Calculations on D023 HfAl3 (space group I4/mmm) with AM05 yield an atomic volume of 16.8 A^3/atom. With PBE0, we obtain for Pr2Te4O11 (space group C2/c) (remark: 4f levels left out) a theoretical band gap of 5.49 eV. Experiment gives BaTiO3 (P4mm) a = 3.995, c = 4.034 Å (tetragonal, phase stable 278-393 K). With PBE0, we obtain for tetragonal barium titanium oxide (space group P4mm) a unit-cell edge length a of 3.951 Å and a c-axis lattice parameter of 4.129 Å. In experiments on YPO4 (I41/amd), the highest zone-centre phonon is 1058 cm⁻¹ (Raman). Calculations on xenotime yttrium(III) phosphate (space group I4_1/amd) with HSE (remark: without LO-TO splitting) yield an ω_max(Γ) of 1074 cm⁻¹. Calculations on Ni2TiSn (space group Fm-3m) with r²SCAN0 yield a net magnetization of 0.07 μ_B/atom. Experimentally, Ag (Fm-3m) has a longitudinal speed of sound of 3650 m/s (298 K), a transverse speed of sound of 1610 m/s (298 K) and a Debye temperature of 226 K. With LAK, we obtain for Ag (metallic silver) a longitudinal sound speed of 3.18 km/s, a transverse elastic wave velocity of 1.49 km/s and a Debye characteristic temperature of 183 K. Experiment gives YSb (Fm-3m) a bulk modulus of 58 GPa. Calculations on rock-salt yttrium monoantimonide with B3LYP yield a bulk modulus of 59 GPa. As measured, Ge2MnNa2Se6 (I4/mcm) has a = 7.772, c = 19.077 Å (153 K, diffraction). Calculations on Ge2MnNa2Se6 (space group I4/mcm) with LAK yield a unit-cell edge length a of 7.980 Å and a c-axis lattice parameter of 19.424 Å. Experiment gives BaSnO3 (Pm-3m) a Debye temperature of 497 K (cubic, single crystal, calorimetric). Calculations on cubic barium metastannate (space group Pm-3m) with r²SCAN yield a Debye characteristic temperature of 518 K. Experiment gives TiO2 (P42/mnm) a bulk modulus of 217.1 GPa (rutile, isotropic polycrystalline average). Calculations on rutile titanium(IV) oxide with HSE yield a bulk modulus of 241 GPa. As measured, DyVO4 (I41/amd) has a bulk modulus of 118 GPa (powder, high-pressure X-ray diffraction in boron nitride). With optB88-vdW, we obtain for zircon dysprosium orthovanadate a bulk modulus of 139 GPa. With r²SCAN+U, we obtain for Be3Mn4Si3O12S (space group P-43n) (remark: in its own antiferromagnetic order) a net magnetization of 0.00 μ_B/atom. Experimentally, AgZr2 (I4/mmm) has a volume of 21.08 Å³/atom (diffraction). With r²SCAN, we obtain for AgZr2 (space group I4/mmm) an atomic volume of 21.3 A^3/atom. Calculations on TiCl4 (titanic chloride) (space group P2_1/c) with vdW-DF-cx yield a formation enthalpy of -1.73 eV per atom. In the lab, RuO2 (P42/mnm) shows a formation enthalpy of -72.8 kcal/mol (298 K). Calculations on RuO2 (ruthenium oxide) (space group P4_2/mnm) with PBE0 yield a formation enthalpy of -1.11 eV per atom. With r²SCANh, we obtain for Bi2CaMg2 (space group P-3m1) (geometry: r2SCAN-rVV10) a theoretical minimum direct energy gap of 1.51 eV. Calculations on C14 Laves phase NbFe2 (space group P63/mmc) with r²SCAN+rVV10 yield a net magnetization of 1.47 μ_B/atom. Calculations on zinc-blende copper monofluoride with HSE06+D3 yield an atomic volume of 13.9 A^3/atom. As measured, ZnSe (F-43m) has a volume of 22.76 Å³/atom (diffraction). With r²SCAN0, we obtain for ZnSe (zinc monoselenide) an atomic volume of 22.7 A^3/atom. Experiment gives Ba3V4O13 (C2/c) a = 16.107, b = 8.949, c = 10.171 Å (powder XRD, on the paper's own axes). Calculations on Ba3V4O13 (space group C2/c) with BLYP (remark: it relaxed far from the starting structure) yield a unit-cell edge length a of 15.976 Å, a lattice parameter b of 9.276 Å, a c-axis lattice parameter of 10.518 Å and a beta of 109.20 degrees. When FeCO3 (R-3c) is measured, a = 4.72, c = 15.46 Å (siderite, about 95% FeCO3). With revPBE+D3, we obtain for siderite (FeCO3) (space group R-3c) (remark: D3 may have made this false) a unit-cell edge length a of 4.712 Å and a c-axis lattice parameter of 15.241 Å. In experiments on TiNiSn (F-43m), a = 5.931 Å (half-Heusler, synchrotron powder XRD). With vdW-DF2, we obtain for half-Heusler titanium nickel stannide a unit-cell edge length a of 6.086 Å. Measurements on YN (Fm-3m) find a volume of 14.50 Å³/atom (diffraction). Calculations on rock-salt yttrium(III) nitride (space group Fm-3m) with HSE yield an atomic volume of 14.6 A^3/atom. Calculations on BaMn2As2 (space group I4/mmm) with BEEF-vdW yield an atomic volume of 23.3 A^3/atom.